Q: What does DFT (PBEsol) give for Al2SSe2 (Cc)?
A: The static dielectric constant is 9.

Q: What does DFT (r2SCAN) give for AgC2N3 (Pnma) (at 6 GPa)?
A: The lattice constant a is 15.96 Å, the lattice constant b is 3.168 Å, the lattice constant c is 5.671 Å, the density is 4.027 g/cm³, the mean distance to the nearest neighbour is 1.343 Å and the shortest distance from C to its first shell of neighbours is 1.169 Å.
Experiment gives AgC2N3 (Pnma) a = 16.133, b = 3.612, c = 5.983 Å (diffraction, on the paper's own axes).